orthorhombic Ga5AlP3As3 (space group Pmm2) (-2% [001] uniaxial strain) was studied in DFT (PBEsol), where its hole effective mass (harmonic mean over directions) equals 0.171 m₀, its strain energy equals 2.389 meV atom⁻¹ and its axial stress under uniaxial loading (tensile positive) equals -1.662 GPa. Within DFT-LDA, CsCl-type AgGd (remark: doubtful) is found to have a mean density of states in a window of roughly ±0.2 eV centred on EF of 1.137 states/eV per atom and a near-EF spin polarization of -25.13 %. Within SevenNet-0 (machine-learned potential), Pt4Ge3Si3 (space group Pm) is found to have an arithmetic mean of the Voigt and Reuss shear moduli of 18.53 GPa and a Hill-averaged Young's modulus of 52.55 GPa. Within DFT (PBEsol), PbGe9 (space group Imm2) is found to have a V/N of 25.4 A^3/atom. Within DFT (PBEsol), B2 NiMn (space group Pm-3m) (at 15 GPa) is found to have a mean density of states in a window of roughly ±0.2 eV centred on EF of 0.844 states/eV per atom, an average electron speed at the Fermi level of 3.387 10⁵ m/s, a near-EF spin polarization of -53.16 %, a highest spin moment of any atom of 3.328 Bohr magnetons, an orientationally averaged unscreened plasma frequency of 5.843 eV and a ħω_p,ab of 5.837 eV. Within r²SCAN+D3(BJ), orthorhombic AlB3N4 (space group Imm2) is found to have an a of 2.621 angstrom, a cell parameter along the b axis of 27.46 angstrom, a c of 4.471 angstrom, a ρ_calc of 2.383 g/cc, a mean nearest-neighbor separation of 1.495 angstrom and a shortest bond length from B to its first coordination sphere of 1.401 angstrom. Within PBE0@PBE, Rb2Al2SO3 (space group R-3m) is found to have a calculated minimum vertical band gap of 5.031 eV. Within PET-OMat-S (machine-learned potential), cubic ordered Al0.75In0.25N (space group Pm-3m) (-3% [110] uniaxial strain) is found to have a strain energy of 11.94 meV atom⁻¹ and an axial stress under uniaxial loading (tensile positive) of -13.48 GPa. orthorhombic VSnO4 (space group Cmmm) was studied in DFT (PBEsol), where its V/N equals 11.0 A^3/atom. B3 AlP was studied in DFT (PBEsol), where its relative permittivity εr (electronic contribution, averaged over directions) equals 8.333, its direction-averaged n(0) equals 2.887 and its birefringence Δn (ne − no) equals 0.000. As measured, AlP (F-43m) has an electronic permittivity of 7.6 (zincblende, 300 K) and a refractive index of 2.97 (at the band-gap photon energy). Within DFT (PBE), a two-dimensional structure of HfZrTaS6 (biaxially strained in plane by +1.5%) is found to have a work function of 5.19 eV. tetragonal Sc2CH2 (space group I-4m2) was studied in r2SCAN meta-GGA, where its softest optical mode frequency at q = 0 (negative if unstable) equals 192.8 1/cm. orthorhombic ordered AlP0.5As0.25Sb0.25 (space group Pmm2) was studied in PET-OMAD-S (machine-learned potential) (remark: without LO-TO splitting), where its highest optical phonon frequency at Γ equals 398 1/cm. Within DFT (PBEsol), trigonal Sr2TiMoTe6 (space group P-3m1) is found to have a mean density of states in a window of roughly ±0.2 eV centred on EF of 0.713 states/eV per atom. Within DFT (PBEsol), tetragonal Mo3Al5 (space group P4/mmm) (+4.5% shear, axes [110] and [001]) is found to have a mean density of states in a window of roughly ±0.2 eV centred on EF of 0.690 states/eV per atom. A15 Nb3Ga was studied in DFT (PBE), where its mean density of states in a window of roughly ±0.2 eV centred on EF equals 1.487 states/eV per atom. orthorhombic InAl2P2As (space group Imm2) was studied in DFT (PBEsol), where its V/N equals 22.8 A^3/atom. rhombohedral ordered Ge0.125Si0.875 (space group R3) was studied in DFT-LDA, where its softest optical mode frequency at q = 0 (negative if unstable) equals 127.6 1/cm. cubic perovskite PbMoO3 (space group Pm-3m) was studied in r2SCAN meta-GGA, where its softest optical mode frequency at q = 0 (negative if unstable) equals 32.21 1/cm. rutile TiO2 was studied in SevenNet-0 (machine-learned potential), where its V/N equals 10.7 A^3/atom. Measurements on it find a volume of 10.41 Å³/atom (diffraction). rhombohedral MnTi2HfO6 (space group R3) was studied in PET-OMat-S (machine-learned potential), where its bulk modulus K equals 172 GPa. tetragonal Sc2AgCuCl8 (space group P-4) (+4.5% equibiaxial strain in (110)) was studied in DFT (PBEsol) (remark: doubtful), where its hole effective mass (harmonic mean over directions) equals 7.180 m₀. Within DFT (PBE), tetragonal Sr2HfRuO6 (space group P4/mmm) is found to have a total magnetic moment per atom of 0.20 Bohr magnetons per atom. Within DFT (PBEsol), orthorhombic NiGe (+2% biaxial (001) strain at constant perpendicular cell length) is found to have a mean nearest-neighbor separation of 2.346 angstrom, a shortest bond length from Ge to its first coordination sphere of 2.346 angstrom and a distance from Ge to its farthest first-shell neighbor of 2.506 angstrom.